Computed values

* Fe2P2O7 [C2/m], +1% axial strain in the [010] direction: HSE06 hybrid DFT largest spin moment on one atom 3.728 μB, energy relative to the unstrained cell 0.338 meV/atom, uniaxial stress, positive in tension 1.232 GPa
* TlCoCl3 [P6_3/mmc], up-up-down-down antiferromagnetic order: DFT (PBEsol) largest spin moment on one atom 2.349 μB, energy relative to the parallel start 28.92 meV per Co atom, density of states within about 0.4 eV of the Fermi level 0.748 states/eV per atom
* Fe4Ni3 [I4/mmm], -3.6% uniaxial strain along [001]: DFT (PBEsol) largest spin moment on one atom 2.397 μB, energy relative to the unstrained cell 10.14 meV/atom, uniaxial stress, positive in tension -7.516 GPa
* NiCO5 [P1], spins parallel: DFT-LDA largest spin moment on one atom 0.825 μB
* Tl4MnSnF12 [R-3m], at p = 8 GPa: PBEsol+U largest spin moment on one atom 2.929 μB
* Mg2RuFeO6 [R3], ordered, space group R3, 100% unlike pairs: r2SCAN meta-GGA (remark: doubtful: the run may have ended in a false, metastable or unconverged electronic or spin state) largest spin moment on one atom 2.699 μB
* V2OH2F2 [C2/c], +2.4% shear strain between [010] and [001]: optB88-vdW largest spin moment on one atom 1.877 μB
* CrZn [P4/nmm], spins up-up-down-down: DFT-LDA largest spin moment on one atom 0.000 μB, energy relative to the parallel start 0.000 meV per Cr atom
* NiB2O4 [C2/c], spins up-up-down-down: HSE06 hybrid DFT largest spin moment on one atom 1.738 μB, energy relative to the parallel start -0.237 meV per Ni atom
* C12H11Cl3CoN6 [P-1], at p = 1 GPa: r²SCAN+D3(BJ) largest spin moment on one atom 2.461 μB
* BaCo4O7 [P6_3/m]: HSE06 hybrid DFT (remark: not the ground state) largest spin moment on one atom 3.045 μB
* BaCrF6 [R-3m], spins alternating (10-10) planes: DFT (PBEsol) largest spin moment on one atom 1.890 μB, energy relative to the ferromagnetic start 23.04 meV per Cr atom
* C6H18Cr2N12 [R-3], -1.6% uniaxial strain along [1-100]: r²SCAN0 largest spin moment on one atom 2.740 μB
* LuCoGaO4 [Cm], at p = 3 GPa: r²SCAN+rVV10 largest spin moment on one atom 2.504 μB
* CrRuIrGa [R3m], +1% axial strain in the [1-100] direction: r2SCAN meta-GGA (remark: doubtful: the result may have an error that comes from the set-up or the analysis) largest spin moment on one atom 2.422 μB
* GdAgS2 [R-3m]: HSE06 hybrid DFT largest spin moment on one atom 6.861 μB
* A-type Pu2O3: HSE06 hybrid DFT (remark: doubtful: it relaxed to a cell whose proportions differ from the given one's by over 8%) largest spin moment on one atom 4.324 μB [lab value: ordered moment = 0.6 μB (for Pu, below 19 K, by neutron diffraction, on a polycrystal)]
* DyCu2Si2 [I4/mmm], +2% axial strain in the [001] direction: DFT-LDA largest spin moment on one atom 4.717 μB [lab value: unstrained DyCu2Si2 (I4/mmm): ordered moment = 8.3 μB (for Dy)]
* VTi2Pt2S10 [P-3m1]: HSE06+D3(BJ) largest spin moment on one atom 1.260 μB
* CrNiSi [Pnma], ↑↓↑↓ spin order: HSE06 hybrid DFT largest spin moment on one atom 3.164 μB
* Co3Ti2S2 [R-3m], cell parameters taken from Co3Sn2S2: HSE06 hybrid DFT (remark: doubtful) largest spin moment on one atom 1.200 μB
* Cr2S2ClI [Pmm2]: r²SCANh largest spin moment on one atom 3.101 μB
* Hf2TiVO8 [Pmmn]: r2SCAN meta-GGA largest spin moment on one atom 0.976 μB, energy relative to the Imm2 order -1.339 meV/atom
* CsK2MnO4 [I-42m]: r2SCAN meta-GGA largest spin moment on one atom 1.702 μB
* V2Re2S3Te5 [P3m1]: r²SCAN+rVV10 (remark: doubtful) largest spin moment on one atom 1.137 μB
* NiO [R3m]: HSE06 hybrid DFT largest spin moment on one atom 1.755 μB [lab value: NiO (rock salt, Fm-3m): ordered moment = 2 μB (for Ni)]
* C14H24N2NiO15P4 [C2/c], at p = 1 GPa: rVV10 largest spin moment on one atom 1.589 μB
* CoPtO3 [Cmmm]: HSE06 hybrid DFT largest spin moment on one atom 2.740 μB
* Cs2FeBrF6 [I4/mmm], (001)-layered antiferromagnetic order: r2SCAN meta-GGA largest spin moment on one atom 4.217 μB, energy relative to the ferromagnetic start -0.28 meV per Fe atom
* Sr3MgFe2O9 [P-3m1]: vdW-DF-C09 largest spin moment on one atom 2.164 μB
* MnBiO4 [I4_1/amd], up-up-down-down antiferromagnetic order: DFT-LDA largest spin moment on one atom 1.562 μB, energy relative to the parallel start 2.536 meV per Mn atom
* Mn2SeTe [Pmmn], biaxially strained by +2% in the (001) plane: HSE06 hybrid DFT (remark: not the ground state) largest spin moment on one atom 4.576 μB